DFT results

Ge3Si (space group P-6m2, #187) by GFN1-xTB (tight binding) (remark: without LO-TO splitting) => highest Γ-point phonon frequency 369 cm-1
TiSnS4 (space group P-3m1, #164) by PBE+D3(BJ) (remark: without LO-TO splitting) => highest Γ-point phonon frequency 371 cm-1
H2HgSiO4 (space group Pm, #6) by MACE-MPA-0 (machine-learned potential) (remark: without LO-TO splitting) => highest Γ-point phonon frequency 3127 cm-1
R8 silicon, ε_biax = -1% in the (0001) plane by SCC-DFTB (tight binding) (remark: without LO-TO splitting) => highest Γ-point phonon frequency 492 cm-1; vs measured: unstrained Si (Fd-3m): highest zone-centre phonon = 520 cm⁻¹ (Raman scattering)
ε-iron monosilicide, -3% [001] uniaxial strain, lateral dimensions fixed by PBE (remark: without LO-TO splitting) => highest Γ-point phonon frequency 494 cm-1; vs measured: unstrained FeSi (cubic B20, P213): highest zone-centre phonon = 436 cm⁻¹ (Raman scattering)
Fe3Sn (space group Fm-3m, #225) by PET-OMat-S (machine-learned potential) (remark: without LO-TO splitting) => highest Γ-point phonon frequency 241 cm-1
InN (indium nitride), +1% (11-20) biaxial strain, out-of-plane dimension fixed by GFN1-xTB (tight binding) (remark: without LO-TO splitting) => highest Γ-point phonon frequency 423 cm-1; vs measured: InN (F-43m): highest zone-centre phonon = 457 cm⁻¹ (film, Raman scattering)
CdZnSSe (space group Pmm2, #25), ε_biax = +0.75% in the (100) plane by PBEsol (remark: without LO-TO splitting) => highest Γ-point phonon frequency 268 cm-1
Pd2CuSn (space group P2_1/m, #11) by PET-MAD-S 1.6 (machine-learned potential) (remark: without LO-TO splitting) => highest Γ-point phonon frequency 207 cm-1
Cs2LiSbI6 (space group Fm-3m, #225) by PET-OMAD-S (machine-learned potential) (remark: without LO-TO splitting) => highest Γ-point phonon frequency 197 cm-1
RbLaCuO3 (space group Imm2, #44) by MACE-MPA-0 (machine-learned potential) (remark: without LO-TO splitting) => highest Γ-point phonon frequency 504 cm-1
Al2PSb (space group P3m1, #156) by PBE (remark: without LO-TO splitting) => highest Γ-point phonon frequency 402 cm-1
3R-molybdenum diselenide (space group R3m, #160), ε_biax = +1.5% in the (0001) plane by r²SCAN+rVV10 (remark: without LO-TO splitting) => highest Γ-point phonon frequency 347 cm-1; vs measured: MoSe2 (2H, P63/mmc): highest zone-centre phonon = 353 cm⁻¹ (few layers, film, 2 layers, 300 K, confocal Raman)
PtHg2 (space group P4/mmm, #123) by r2SCAN (remark: without LO-TO splitting) => highest Γ-point phonon frequency 159 cm-1
Ba2GaTaO6 (space group P4/mmm), +2.4% biaxial strain in the (100) plane by MACE-MPA-0 (machine-learned potential) (remark: without LO-TO splitting) => highest Γ-point phonon frequency 645 cm-1
In2CTe (space group R3m, #160), +2% (0001) biaxial strain, out-of-plane dimension fixed by MACE-MPA-0 (machine-learned potential) (remark: without LO-TO splitting) => highest Γ-point phonon frequency 444 cm-1
LiWO3 (space group R-3c, #167) by SevenNet-l3i5 (machine-learned potential) (remark: without LO-TO splitting) => highest Γ-point phonon frequency 621 cm-1
VMoN2 (space group P-3m1, #164), ε_biax = -3% in the (0001) plane by CHGNet 0.3.0 (machine-learned potential) (remark: without LO-TO splitting) => highest Γ-point phonon frequency 592 cm-1
AgNaNiF4 (space group I4mm) by SevenNet-0 (machine-learned potential) (remark: without LO-TO splitting) => highest Γ-point phonon frequency 441 cm-1
rutile SnO2 (space group P42/mnm), +2% biaxial strain in the (001) plane by PBEsol (remark: without LO-TO splitting) => highest Γ-point phonon frequency 686 cm-1; vs measured: unstrained SnO2 (rutile, P42/mnm): highest zone-centre phonon = 782 cm⁻¹ (single crystal, B2g)
NaGaSe2 (space group I4/mcm, #140), keeping the NaGaTe2 lattice by PBEsol (remark: without LO-TO splitting) => highest Γ-point phonon frequency 256 cm-1
GaAlTe3 (space group Imma) by PET-OMat-S (machine-learned potential) (remark: without LO-TO splitting) => highest Γ-point phonon frequency 302 cm-1
SbB3N4 (space group Pmm2, #25) by GFN1-xTB (tight binding) (remark: without LO-TO splitting) => highest Γ-point phonon frequency 1608 cm-1
TiO2 (titanium dioxide) (space group Fd-3m, #227), +2.25% (001) biaxial strain, out-of-plane dimension fixed by LDA (remark: without LO-TO splitting) => highest Γ-point phonon frequency 945 cm-1; vs measured: unstrained TiO2 (rutile, P42/mnm): highest zone-centre phonon = 826 cm⁻¹ (single crystal, B2g mode)
Si5CGe4 (space group Imm2, #44), +1.5% (001) biaxial strain, out-of-plane dimension fixed by MACE-MPA-0 (machine-learned potential) (remark: without LO-TO splitting) => highest Γ-point phonon frequency 491 cm-1
BaTe2 (space group I4/mcm), +2% biaxial strain in the (001) plane, other dimensions held by PET-OMAD-S (machine-learned potential) (remark: without LO-TO splitting) => highest Γ-point phonon frequency 170 cm-1
HfZrO4 (HZO) (space group P-4m2, #115), +3% [001]/[110] shear strain by MACE-MPA-0+D3(BJ) (machine-learned potential) (remark: without LO-TO splitting) => highest Γ-point phonon frequency 643 cm-1
Mg2Sn3O5 (space group R3m) by SevenNet-0+D3(BJ) (machine-learned potential) (remark: without LO-TO splitting) => highest Γ-point phonon frequency 529 cm-1
V6PtSi (space group Pm-3, #200), ε_biax = -0.75% in the (001) plane by PBE (remark: without LO-TO splitting) => highest Γ-point phonon frequency 328 cm-1
PbCdH4 (space group P4/mmm, #123) by PBE (remark: without LO-TO splitting) => highest Γ-point phonon frequency 920 cm-1
Sb2S2Te (space group I4/mmm, #139) by PET-OMat-S (machine-learned potential) (remark: without LO-TO splitting) => highest Γ-point phonon frequency 267 cm-1
InLiO (space group P4/mmm, #123), ε_biax = -2.25% in the (001) plane by PBEsol (remark: without LO-TO splitting) => highest Γ-point phonon frequency 376 cm-1